With GFN1-xTB (tight binding), we obtain for Ga<sub>2</sub>AlPAs<sub>2</sub> (P3m1) (remark: without LO-TO splitting) an ω<sub>max</sub>(Γ) of 392 1/cm.
When NbS2 (3-layer polytype, R3m) at ambient pressure is measured, the highest zone-centre phonon is 450 cm⁻¹ (Raman spectroscopy). With PBE+D3(BJ), we obtain for 2H-niobium disulfide (pressurized to 4 GPa) (remark: without LO-TO splitting) an ω<sub>max</sub>(Γ) of 415 1/cm.
Calculations on CeNO<sub>4</sub> (I4<sub>1</sub>/amd) with SevenNet-l3i5 (machine-learned potential) (remark: without LO-TO splitting) yield an ω<sub>max</sub>(Γ) of 756 1/cm.
As measured, unstrained TiO2 (rutile, P42/mnm) has a highest zone-centre phonon of 826 cm⁻¹ (single crystal, B2g mode). Calculations on titanium dioxide (Pnma) (under +2.25% shear between [100] and [001]) with DFT-PBEsol (remark: without LO-TO splitting) yield an ω<sub>max</sub>(Γ) of 1003 1/cm.